Calculated properties

Experimentally, Te (P3121) has a band gap of 0.32 eV (hexagonal, electrical conductivity).
Q: What does AM05 give for trigonal tellurium?
A: The calculated band gap is 0.00 eV.

Task: estimate the DFT-PBEsol result for copper (space group Cmcm, orthorhombic).
Answer: DOS within ~0.2 eV of E_F 0.294 states/eV per atom, average electron speed at the Fermi level 10.32 10⁵ m/s and energy difference ΔE with respect to the I4/mmm phase 116.7 meV/atom

Task: estimate the DFT-PBE result for Cd2TeSe (space group P-4m2) (-4.5% biaxial strain in the (001) plane).
Answer: strain energy per atom 18.79 meV/atom and average in-plane stress (tensile positive) -2.073 GPa

Task: estimate the MS2 result for CoFeB2 (space group Amm2, orthorhombic).
Answer: calculated band gap 0.00 eV

Task: estimate the DFT-r2SCAN result for AuCoF3 (space group R-3c).
Answer: largest atomic spin magnetic moment 2.790 μ_B

Q: What does DFT-r2SCAN give for AlScAs2 (space group P3m1, trigonal) (remark: doubtful)?
A: The harmonic average of the effective mass of holes over crystal directions is 0.516 mₑ.

Experiment gives unstrained AlP (F-43m) a smallest direct gap of 3.6 eV (298 K, at zone centre).
Q: What does rSCAN give for zinc-blende aluminum phosphide (space group F-43m, cubic) (cell parameters taken from GaP)?
A: The calculated min. direct gap is 3.856 eV.

In the lab, unstrained ZrO2 (tetragonal, P42/nmc) shows a highest zone-centre phonon of 648 cm⁻¹ (powder, Raman spectroscopy).
Q: What does RPBE give for tetragonal zirconia (uniaxially strained by +2.4% along [001], zero transverse strain) (remark: without LO-TO splitting)?
A: The highest optical phonon frequency at Γ is 607 1/cm.